DFT results

| crystal | space group | system | functional | remark | result | experiment |
|---|---|---|---|---|---|---|
| rhombohedral CsLaTe$_2$ | R$\bar{3}$m | - | MACE-MPA-0+D3(BJ) (machine-learned potential) | - | bulk modulus B 27 GPa | - |
| LuS | F-43m | - | PBE+D3(BJ) | - | D(E) averaged from about 0.2 eV below to about 0.2 eV above E$_F$ 0.483 states/eV per atom; average Fermi velocity 6.030 10⁵ m/s; energy difference ΔE vs. the rock salt (B1) structure 495.2 meV atom⁻¹ | - |
| monoclinic FeNi$_3$B$_4$ | Cm | applied [010]–[001] shear of +0.75% | GGA-PBEsol | - | average nearest-neighbor distance 1.931 Å; distance from iron to the closest atom in its first coordination shell 2.048 Å; distance from iron to the furthest atom in its first coordination sphere 2.146 Å | - |
| trigonal La$_2$YScO$_6$ | P3m1 | - | SevenNet-l3i5 (machine-learned potential) | - | lowest zone-center optical phonon frequency (negative if imaginary) 50.74 cm-1 | - |
| tetragonal ScGaAl$_2$As$_4$ | I4/mmm | - | LAK | - | D(E) averaged from about 0.2 eV below to about 0.2 eV above E$_F$ 0.314 states/eV per atom | - |
| monoclinic ordered NiP$_{0.5}$As$_{0.5}$ | C2/m | +1.6% isotropic strain within the (100) plane | SevenNet-l3i5 (machine-learned potential) | - | mean atomic volume 14 Å³ per atom | - |
| tetragonal Na$_3$PS$_4$ (sodium thiophosphate) | P$\bar{4}$2$_1$c | under an applied pressure of 1.5 GPa | DFT-LDA | - | unit-cell parameter a 6.668 Å; unit cell dimension c 6.778 Å; ρ 2.515 g/cm³; average nearest-neighbor distance 2.309 Å; distance from sodium to the closest atom in its first coordination shell 2.716 Å; distance from sodium to the furthest atom in its first coordination sphere 2.918 Å | Na3PS4 (cubic, I-43m) at ambient pressure: density 2.2 g/cm³ (approximate value); Na3PS4 (tetragonal, P-421c) at ambient pressure: a = 6.956, c = 7.088 Å (powder XRD) |
| tetragonal YHfRu$_2$ | P4/mmm | -3.6% isotropic strain within the (001) plane | rVV10 | - | computed band-gap energy 0.0 eV | - |
| anatase (titania) | - | +1% isotropic strain within the (110) plane | Buckingham (force field) | - | energy difference ΔE with respect to the unstrained lattice 1.408 meV atom⁻¹; average in-plane stress (tensile positive) 1.982 GPa | - |
| monoclinic YLuSi$_2$O$_7$ | C2 | -1.5% isotropic strain within the (001) plane | GGA-PBE | - | unit-cell parameter a 6.741 Å; unit cell dimension b 8.820 Å; unit cell dimension c 4.837 Å; ρ 5.093 g/cm³; average nearest-neighbor distance 1.744 Å; distance from silicon to the closest atom in its first coordination shell 1.637 Å | - |
| brucite MgH$_2$O$_2$ | - | - | revTPSS | - | computed minimum direct band gap 4.760 eV | - |
| tetragonal WReO$_6$ | P4/mmm | under an applied pressure of 9 GPa | PET-MAD-S 1.6 (machine-learned potential) | - | mean atomic volume 13 Å³ per atom | - |
| rhombohedral HgSnS$_2$ | R3m | - | r²SCAN | doubtful | hole eff. mass (directional harmonic avg.) 0.718 m_e | - |
| trigonal CrNiSe$_2$ | P$\bar{3}$m1 | uniaxial strain ε = +0.8% along [1$\bar{1}$00] | GGA-PBEsol | - | D(E) averaged from about 0.2 eV below to about 0.2 eV above E$_F$ 0.639 states/eV per atom; spin polarization ratio near the Fermi energy 53.23 %; maximum site-projected spin moment 2.595 μ_B; energy difference ΔE with respect to the unstrained lattice 0.337 meV atom⁻¹; axial stress under uniaxial loading (tensile positive) 0.763 GPa | - |
| Ta2Nb3C5 | C2/m | - | r²SCAN | - | E$_{form}$ -0.7 eV per atom | - |
| rhombohedral Al$_6$MoO$_{12}$ | R$\bar{3}$ | - | GGA-PBEsol | doubtful | conduction-band effective mass 6.13 m_e | - |